formula; space group; measured; theory; energy of formation [eV/atom]
Ni6CrO8; Fm-3m; -; r2SCAN+U; -1.36
γ′-V2O5; -; V2O5 (Pmmn): formation enthalpy = -1551 kJ/mol (powder, 298 K, standard enthalpy quoted from the CRC Handbook); DFT-r2SCAN; -2.47
YNiHfN3; C2; -; DFT-r2SCAN; -1.38
La2Yb2Te5; Pnma; -; r2SCAN+rVV10; -1.79
BaMg2Sb2; P-3m1; -; r2SCAN+rVV10; -0.96
Fe3As; P63/mmc; -; DFT-PBEsol; 0.00
Pd5Ag2Si3; Cmc21; -; DFT-r2SCAN; -0.45
CuMgV2O6; P21/c; -; r2SCAN+U; -2.29
Mo3As5; C2/m; -; r2SCAN+rVV10; -0.22
Zn4MoN4; P21; -; DFT-r2SCAN; -0.28
HgInTe2; R-3m; -; r2SCAN+rVV10; -0.29
BiAlO4; I41md; -; DFT-r2SCAN; -1.84
rock-salt SnSe; -; SnSe (Pnma): formation enthalpy = -94.1 kJ/mol (298 K); vdW-DF3-opt2; -0.46
Th4CoPd14In; C2/m; -; DFT-r2SCAN; -0.79
Ni18AlO38; R-3; -; DFT-r2SCAN; -0.95
MgCdGe2P4; Pc; -; DFT-HSE06; -0.27
LiBa3RuO6; R-3c; -; DFT-r2SCAN; -2.38
Cu2FeF6; P21/c; -; r2SCAN+U; -2.07
MnF; R-3m; -; DFT-HSE06; -1.97
CoSbO2(PO4); P2/c; -; r2SCAN+U+rVV10; -1.86
Mn5AgGe4; P31m; -; DFT-r2SCAN; -0.09
Os2Si; C2/m; -; DFT-r2SCAN; -0.03
K2Ba2SCl4; Pmm2; -; DFT-r2SCAN; -2.46
MgGaNOF6; Ima2; -; DFT-r2SCAN; -2.47
V4InSn7; Amm2; -; DFT-r2SCAN; -0.09
LiAgFeNbO5; C2; -; DFT-r2SCAN; -1.99
Sc4Se5; I4/m; -; r2SCAN+rVV10; -1.96
cubic InN; -; InN (P63mc): formation enthalpy = -4.8 kcal/mol (298 K); r2SCAN+rVV10; -0.14
Cs2SrCdI6; P21/c; -; r2SCAN+rVV10; -1.53
Rh5AuC4; P-1; -; DFT-r2SCAN; 0.08
Li3Be2(PO4)F4; R3; -; DFT-r2SCAN; -3.02
ZnPtS2; P-4m2; -; r2SCAN+rVV10; -0.70